First-principles data

| Crystal | Symmetry | experiment | Method | Largest atomic moment [μB] | Magnetisation [T] | Lead of parallel spins over the best other order [meV per magnetic atom] |
|---|---|---|---|---|---|---|
| T′-lanthanum cuprate | No. 139 | La2CuO4 (Cmce): ordered moment 0.6 μB (for Cu, neutron diffraction) | r2SCAN+rVV10 | 0.48 | 0.00 | -41 |